* orthorhombic Rb2K2ZrPo4 [Pnma]: r2SCAN meta-GGA mean atomic volume 48.5 Å³ per atom
* Sr2FeSi2O7 [P-421m]: r²SCAN+U mean atomic volume 14.1 Å³ per atom
* monoclinic PdAs2S4 [P2_1/c]: r²SCAN+rVV10 theoretical band-gap energy 0.94 eV
* monoclinic NiTi2NbN5 [P2_1]: r2SCAN meta-GGA crystallographic density D_x 5.90 g/cm³, E_hull (compound itself excluded from the hull) 160 meV per atom, cohesive energy of the solid 5.98 eV/atom
* Co2RhPd2 [I4/mmm]: r2SCAN meta-GGA maximum on-site magnetic moment 2.27 μ_B, magnetisation μ_0M 1.03 T, magnitude of the spin polarisation P at the Fermi energy 63 %, energy by which FM order is favored over the best competing order 24 meV per magnetic atom
* Pd3S2 [R32], (10-11) surface: r2SCAN meta-GGA surface energy per unit area 0.61 J/m²
* tetragonal AgIn2AsS2 [I-4m2]: r²SCAN+rVV10 net magnetic moment μ 0.00 Bohr magnetons per atom
* trigonal ScTi2Nb5S12 [P321]: r2SCAN meta-GGA crystallographic density D_x 4.47 g/cm³, E_hull (compound itself excluded from the hull) 74 meV per atom, cohesive energy of the solid 5.54 eV/atom, DOS at the Fermi level 0.31 per eV per atom
* tetragonal Ag4WO5 [P42_12]: r2SCAN meta-GGA B_0 69 GPa
* tetragonal Cu2Sc3S3 [I4/mmm]: r2SCAN meta-GGA crystallographic density D_x 4.38 g/cm³, E_hull (compound itself excluded from the hull) 243 meV per atom, cohesive energy of the solid 4.94 eV/atom, DOS at the Fermi level 0.45 per eV per atom
* orthorhombic Co8BeAl5 [Cmmm]: r2SCAN meta-GGA E_f -0.35 eV/atom
* monoclinic GeTeSe [P2_1/m]: rev-vdW-DF2 E_f -0.10 eV/atom
* orthorhombic PtAlNbO6 [Pbcn]: r²SCAN+rVV10 crystallographic density D_x 7.41 g/cm³, E_hull (compound itself excluded from the hull) 8 meV per atom, cohesive energy of the solid 6.05 eV/atom
* tetragonal FeGaN2 [I-42d]: r2SCAN meta-GGA crystallographic density D_x 5.63 g/cm³, E_hull (compound itself excluded from the hull) 61 meV per atom, cohesive energy of the solid 4.61 eV/atom
* Ga2Ge3Bi5 [P1]: r²SCAN+rVV10 theoretical band-gap energy 0.00 eV
* hexagonal PI3 [P6_3]: HSE06 hybrid DFT theoretical band-gap energy 2.94 eV
* monoclinic Sr2MgIn2N4 [C2/m]: r2SCAN meta-GGA mean atomic volume 16.3 Å³ per atom
* triclinic Sr8Ti5Re3O24 [P-1]: r²SCAN+U E(trial's own order) − E(lowest order found, collinear or not) 16.0 meV per magnetic atom, noncollinear stabilization energy with the crystal structure held fixed 15.0 meV per magnetic atom, angle between the closest noncollinear magnetic moments 131 deg, noncollinear (NCL) energy gain ΔE vs. the lowest collinear (CL) state 16.0 meV per magnetic atom, energy lowering from the most stable planar or collinear to a non-coplanar spin structure 0.0 meV per magnetic atom, ΔE = E(FM) − E(lowest order, noncollinear included) 154 meV per magnetic atom
* GaVO3 [Pna21]: r²SCAN+U theoretical minimum direct band gap 1.39 eV
* orthorhombic Ca2BiO4 [Pbam]: r2SCAN meta-GGA net magnetic moment μ 0.00 Bohr magnetons per atom
* monoclinic Fr2NiFeO4 [P2_1/m]: r²SCAN+U maximum on-site magnetic moment 3.63 μ_B, magnetisation μ_0M 0.00 T, energy by which FM order is favored over the best competing order -398 meV per magnetic atom
* tetragonal AlF3 [P4_2/mnm]: HSE06 hybrid DFT theoretical minimum direct band gap 10.31 eV; vs experiment: AlF3 (R-3c): band gap = 11.0 eV (approximate value)
* trigonal FeBe3 [P3m1]: r2SCAN meta-GGA E_f -0.14 eV/atom
* CoS2 [Pa-3]: r2SCAN meta-GGA mean atomic volume 14.1 Å³ per atom; vs experiment: volume = 14.16 Å³/atom (295 K, diffraction)